{"compound": "La2MgZrO6", "space_group": "P21/c", "method": "r2SCAN", "E_form [eV atom⁻¹]": -3.60}
{"compound": "rhombohedral Ba4 H1 I1 N2", "space_group": "R-3m, no. 166", "method": "HSE06", "theoretical bandgap energy [eV]": 1.96}
{"compound": "tetragonal O8 Re2 Sr1", "space_group": "P4/nnc, no. 126", "method": "r2SCAN", "magnetization M [μB per atom]": 0.00}
{"compound": "tetragonal Cd1 Cl1 F1", "space_group": "P4/nmm, no. 129", "method": "rev-vdW-DF2", "mass density [g/cc]": 5.73, "energy relative to the most stable decomposition products [meV/atom]": 77}
{"compound": "orthorhombic Al1 As2 Li3", "space_group": "Ibam, no. 72", "method": "r2SCAN+rVV10", "theoretical E_g^dir [eV]": 1.82}
{"compound": "AcAl2H", "space_group": "P3m1", "system": "temperature: 300, bands: hse06, carriers: holes, doping: 19", "method": "r2SCAN's bands fitted to HSE06's (with spin-orbit coupling)", "HSE06 band gap of the underlying bands, including spin–orbit coupling [eV]": 0.29}
{"compound": "hexagonal Ba1 Ir1", "space_group": "P6_3/mmc, no. 194", "system": "wavelength: 633, thickness: 10", "method": "r2SCAN+rVV10, for the best-conducting or the mean polarisation", "lowest plasmon energy for the most conductive or the average polarisation [eV]": 8.93}
{"compound": "tetragonal H4 Pd5", "space_group": "I4/m, no. 87", "method": "r2SCAN", "E_form [eV atom⁻¹]": -0.07}
{"compound": "AuIn4", "space_group": "P4/mcc", "method": "r2SCAN+rVV10", "atomic volume [Å^3/atom]": 24.4}
{"compound": "tetragonal Al1 O4 Sb1", "space_group": "I4_1md, no. 109", "method": "r2SCAN", "theoretical bandgap energy [eV]": 2.35}
{"compound": "HgCdO2", "space_group": "R-3m", "method": "r2SCAN+rVV10", "mass density [g/cc]": 8.88, "cohesive energy of the solid [eV atom⁻¹]": 2.83}
{"compound": "Rb2HgO2", "space_group": "I4/mmm", "method": "HSE06", "theoretical bandgap energy [eV]": 3.58}
{"compound": "hexagonal Cu1 Si1 Sr1", "space_group": "P-6m2, no. 187", "method": "r2SCAN, for the best-conducting or the mean polarisation", "remark": "above a zero of ε1 at 0.92 eV that is too damped to count", "lowest plasmon energy for the most conductive or the average polarisation [eV]": 3.09}
{"compound": "α-BeCl2", "space_group": "Ibam, no. 72", "method": "r2SCAN+rVV10", "theoretical E_g^dir [eV]": 7.21}
{"compound": "monoclinic Hf1 Se3 Tl2", "space_group": "C2/m, no. 12", "method": "r2SCAN+rVV10", "lowest zone-center optical phonon frequency [1/cm]": 22, "highest phonon frequency at Γ with the non-analytical term correction [1/cm]": 203}
{"compound": "SrPbO3", "space_group": "R-3", "lab value": "SrPbO3 (Pnma): volume 14.54 Å³/atom (diffraction)", "method": "HSE06", "atomic volume [Å^3/atom]": 15.8}
{"compound": "trigonal Cl1 N1 S2 Zr2", "space_group": "P-3m1, no. 164", "system": "temperature: 300", "method": "Boltzmann equation in r2SCAN+rVV10", "lattice thermal conductivity (κ_xx + κ_yy + κ_zz)/3 at room temperature (r2SCAN, BTE) [W/m·K]": 10.79, "smallest eigenvalue of the κ_L tensor at room temperature (r2SCAN-BTE) [W/m·K]": 1.17, "lattice thermal conductivity anisotropy κ_max/κ_min at room temperature (dispersion-corrected r2SCAN)": 13.4, "mode-averaged phonon linewidth normalized by frequency at room temperature in r2SCAN with van der Waals corrections [%]": 2.4, "off-diagonal share of the lattice thermal conductivity at room temperature from r2SCAN Boltzmann transport [%]": 1}
{"compound": "orthorhombic Hg1 Ra1 S1 Te1", "space_group": "Cmc2_1, no. 36", "method": "HSE06", "theoretical E_g^dir [eV]": 1.36}
{"compound": "tetragonal La1 Mo2 P2", "space_group": "I4/mmm, no. 139", "method": "r2SCAN", "E_form [eV atom⁻¹]": -0.82}
{"compound": "ScCuSn", "space_group": "F-43m", "method": "r2SCAN", "mass density [g/cc]": 6.34, "energy relative to the most stable decomposition products [meV/atom]": -134, "cohesive energy of the solid [eV atom⁻¹]": 4.33, "total DOS at the Fermi energy [per eV per atom]": 0.14}
{"compound": "tetragonal Al1 Cl4 Cu1", "space_group": "P-42c, no. 112", "method": "r2SCAN, of the electrons alone, at long wavelengths", "n": 1.708, "optical anisotropy Δn": 0.039}
{"compound": "InTe", "space_group": "P63/mmc", "lab value": "InTe (P63/mmc): band gap 2.1 eV (film, 1 layer, scanning tunnelling spectroscopy)", "method": "r2SCAN+rVV10", "theoretical bandgap energy [eV]": 0.65}
{"compound": "BiHg4Se2Cl5", "space_group": "P21/c", "method": "r2SCAN+rVV10", "E_form [eV atom⁻¹]": -0.77}
{"compound": "CaPtB", "space_group": "P-6m2", "method": "r2SCAN", "mass density [g/cc]": 7.86, "energy relative to the most stable decomposition products [meV/atom]": 157, "cohesive energy of the solid [eV atom⁻¹]": 5.28, "total DOS at the Fermi energy [per eV per atom]": 0.56}